low-temperature tetragonal La2NiO4: calculated and measured properties

Volume: experiment: 13.51 Å³/atom (diffraction) | calculated: r2SCAN+U 13.67 Å³/atom; hybrid DFT (HSE06) 13.59 Å³/atom; DFT (r2SCAN) 13.55 Å³/atom